{"formula": "Mg2CdTe3", "sg": "P42/mmc", "xc": "r2SCAN+rVV10", "calculated electronic band gap [eV]": 2.06}
{"formula": "wolframite indium orthotantalate", "sg": "P2/c", "xc": "DFT-HSE06", "calculated electronic band gap [eV]": 5.34}
{"formula": "AsIn3Se3", "sg": "Pm", "xc": "r2SCAN+rVV10", "calculated electronic band gap [eV]": 0.59}
{"formula": "Ge8O30Ta2Zn9", "sg": "R3", "xc": "an optimally tuned hybrid with spin-orbit coupling", "calculated electronic band gap [eV]": 4.82}
{"formula": "Ga3VO7", "sg": "R3m", "xc": "DFT-r2SCAN", "calculated electronic band gap [eV]": 3.72}
{"formula": "AgCl31Re8Se8Te8", "sg": "P1", "xc": "HSE06+D3", "calculated electronic band gap [eV]": 2.39}
{"formula": "GaCr2VO6", "sg": "C2/c", "xc": "DFT-HSE06", "calculated electronic band gap [eV]": 2.84}
{"formula": "Ge2ON2", "sg": "Imm2", "xc": "r2SCAN+rVV10", "calculated electronic band gap [eV]": 3.24}
{"formula": "Dy3S6Sc", "sg": "Ia-3", "xc": "DFT-r2SCAN", "remark": "4f levels left out", "calculated electronic band gap [eV]": 2.45}
{"formula": "F6MnZn", "sg": "R-3", "xc": "r2SCAN+rVV10", "calculated electronic band gap [eV]": 3.02}
{"formula": "BeHgTe4Zn2", "sg": "I-42m", "xc": "G0W0 with spin-orbit coupling", "calculated electronic band gap [eV]": 1.93}
{"formula": "barium hexafluoroplumbate(IV)", "sg": "R-3m", "xc": "DFT-HSE06", "calculated electronic band gap [eV]": 5.32}
{"formula": "Cd18RaSe36Zn17", "sg": "P-4m2", "xc": "HSEsol", "calculated electronic band gap [eV]": 1.72}
{"formula": "BiTe3Y", "sg": "R-3", "xc": "DFT-HSE06", "calculated electronic band gap [eV]": 1.40}
{"formula": "CaClInS2", "sg": "P3m1", "xc": "DFT-HSE06", "calculated electronic band gap [eV]": 2.30}
{"formula": "C14 MgZn2", "xc": "DFT-PBEsol", "calculated electronic band gap [eV]": 0.00, "expt.": "band gap = 0 eV (metallic, no gap)"}
{"formula": "zinc(II) oxide", "sg": "Pmmn", "xc": "DFT-r2SCAN", "calculated electronic band gap [eV]": 1.36, "expt.": "ZnO (P63mc): band gap = 3.4 eV (0 K)"}
{"formula": "FrNb3O6", "sg": "R-3", "xc": "DFT-HSE06", "calculated electronic band gap [eV]": 0.84}
{"formula": "GaTeI", "sg": "Pnma", "xc": "DFT-HSE06", "calculated electronic band gap [eV]": 2.32}
{"formula": "Be3MgS4", "sg": "I-42m", "xc": "DFT-HSE06", "calculated electronic band gap [eV]": 4.06}
{"formula": "HgSc16Se32Sr7", "sg": "Cm", "xc": "HSEsol", "calculated electronic band gap [eV]": 1.65}
{"formula": "dilead trioxide", "sg": "P-31m", "xc": "DFT-HSE06", "calculated electronic band gap [eV]": 2.77}
{"formula": "AgCu2PS4", "sg": "Pmn2_1", "xc": "DFT-HSE06", "calculated electronic band gap [eV]": 2.43}
{"formula": "Ni4Sn3", "sg": "Pm", "xc": "DFT-HSE06", "calculated electronic band gap [eV]": 0.00}
{"formula": "delafossite copper indium oxide", "xc": "DFT-HSE06", "calculated electronic band gap [eV]": 1.69}
{"formula": "Ag2CdS4Si", "sg": "P2_1/c", "xc": "DFT-r2SCAN", "calculated electronic band gap [eV]": 1.72, "expt.": "Ag2CdS4Si (Pmn21): band gap = 2.56 eV (powder, diffuse reflectance)"}
{"formula": "Na2MgGeO4", "sg": "Pc", "xc": "DFT-HSE06", "calculated electronic band gap [eV]": 5.16}
{"formula": "Co2Si3Te3", "sg": "R-3", "xc": "DFT-HSE06", "calculated electronic band gap [eV]": 1.24}
{"formula": "AsBaNZn2", "sg": "Cmcm", "xc": "DFT-r2SCAN", "calculated electronic band gap [eV]": 0.00}
{"formula": "GdSiSe3", "sg": "P21/c", "xc": "DFT-HSE06", "calculated electronic band gap [eV]": 2.65}
{"formula": "copper(I) tetracyanoborate", "sg": "P-43m", "xc": "DFT-HSE06", "calculated electronic band gap [eV]": 4.84}
{"formula": "PbCd2S3", "sg": "Pmn21", "xc": "DFT-HSE06", "calculated electronic band gap [eV]": 2.58}